DFT results

crystal & space group & theory & mean atomic volume [Å^3/atom] & experiment \\
\hline
monoclinic ordered K$_{0.5}$Na$_{0.5}$MgCl$_3$ & C2/c, #15 & r²SCAN+rVV10 & 27.8 & - \\
orthorhombic Bi$_2$CaO$_8$Te & Cmmm, #65 & r2SCAN & 14.2 & - \\
orthorhombic Co$_2$ScTiZr$_2$ & Ibam, #72 & r2SCAN & 17.7 & - \\
monoclinic (NH$_4$)$_2$Cu(PO$_3$F)$_2$·2H$_2$O & C2/m, #12 & r²SCAN+U+rVV10 & 8.5 & volume 8.93 Å³/atom (293 K, diffraction) \\
CsErP4O12 & P21/c & r2SCAN & 13.4 & - \\
tetragonal Ca$_2$FeNPd & P4/mmm, #123 & r2SCAN & 18.1 & - \\
trigonal Cr$_2$CsGdO$_8$ & P-3m1, #164 & r2SCAN & 20.1 & - \\
orthorhombic ordered Pd$_2$Sb$_{0.5}$P$_{0.5}$ & Cmc2$_1$, #36 & r2SCAN & 16.3 & - \\